Simulation summary

| Crystal | Symmetry | System | Theory | Remark | Result | experiment |
|---|---|---|---|---|---|---|
| tetragonal AlCuI4 (100) | I-4, tetragonal | - | r2SCAN+rVV10 | - | ionisation energy by the slab's functional 5.91 eV; electron affinity by the slab's functional 2.91 eV | - |
| HS–Si–Si(CH2)–CH3 surface dimer under +2% strain | - | - | VASP (PBE, half hole) | - | Si 2p shift of the right atom 0.03 eV | - |
| MgMnAu4Zn2 | R-3m | (11-20) surface | RPBE | - | adsorption energy of H by RPBE 0.17 eV; adsorption energy of CO by RPBE -0.55 eV; adsorption energy of H less that of CO by RPBE 0.71 eV | - |
| cubic PdAsSe (100) | P213, cubic | - | RPBE | - | adsorption energy of O by RPBE 1.38 eV; adsorption energy of OOH by RPBE 3.75 eV; adsorption energy of O less that of OOH by RPBE -2.37 eV | - |
| CaAg2 | Imma | - | r2SCAN | - | formation energy -0.3 eV per atom | formation enthalpy = -72.31 kJ/mol (KHg2 type, solution calorimetry) |
| CuGaO2, doped with 10^20.7 cm⁻³ Mg, grown at 1100 °C with anion share 0.7 and copper share 1 | - | - | Our DFT code (r2SCAN) | - | log10 of the holes per cm³ 20.29; log10 of the compensating charge per cm³ 15.79 | - |
| hexagonal Be3N2 | - | - | HSE06 | - | computed least direct gap 6.17 eV | Be3N2 (Ia-3): band gap = 3.8 eV (film, ellipsometry) |
| ThSb | Pm-3m | (110) surface | r2SCAN | - | work function 3.5 eV | - |
| tetragonal W2Tb2Si2C | I4/mmm, tetragonal | - | r2SCAN | - | density 9.90 g/cm³; energy above competing phases 142 meV/atom; states at Fermi level 0.49 per eV per atom | - |
| tetragonal TlBiP2O8 | I-4, tetragonal | - | r2SCAN | - | computed band gap 1.6 eV | - |
| hexagonal IrLi2 (11-20) | P6/mmm, hexagonal | - | PBE | - | surface energy 1.1 J/m² | - |
| monoclinic BaBr2O6 | C2/c, monoclinic | - | HSE06 | - | computed band gap 6.0 eV | - |
| orthorhombic RuNbP | Pnma, orthorhombic | - | r2SCAN | - | volume 14 Å³ per atom | - |
| tetragonal NiNdSi | I41md, tetragonal | - | r2SCAN | 4f moments left out | net magnetic moment 0.0 μB per atom | - |
| orthorhombic IrRbGe (010) | Cmcm, orthorhombic | - | r2SCAN | - | surface energy 0.0 J/m² | - |
| orthorhombic CsOH | Pnma, orthorhombic | - | r2SCAN | - | net magnetic moment 0.0 μB per atom | - |